monoclinic Pt6Si5 (space group P21/m, #11), (21-3) surface; r2SCAN; vacuum work function 5.1 eV
MgC2O4 (space group P21/c); r2SCAN; κ_L along a at 300 K (BTE, r2SCAN) 10.97 W m-1 K-1; lattice contribution to the thermal conductivity along b at 300 K (Boltzmann transport, r2SCAN meta-GGA) 4.81 W m-1 K-1; lattice thermal conductivity along the c axis at 300 K (BTE, r2SCAN) 6.23 W m-1 K-1; phonon MFP at 50% of cumulative κ_L at 300 K from the Boltzmann transport equation with r2SCAN 15.4 nm; average lattice thermal conductivity κ_L at 300 K without isotope scattering (Boltzmann transport equation, r2SCAN) 7.09 W m-1 K-1; four-phonon scattering rate of heat-carrying phonons normalized to their total rate at 300 K (Boltzmann equation, r2SCAN functional) 13.9 %
rhombohedral Sb2Te3 (space group R-3m); r²SCAN+D4; bulk modulus 28 GPa [expt.: bulk modulus 40 GPa (equation of state with B' = 4.0)]
Bi24O33(AsO4)2 (space group P222); r2SCAN; static k value 45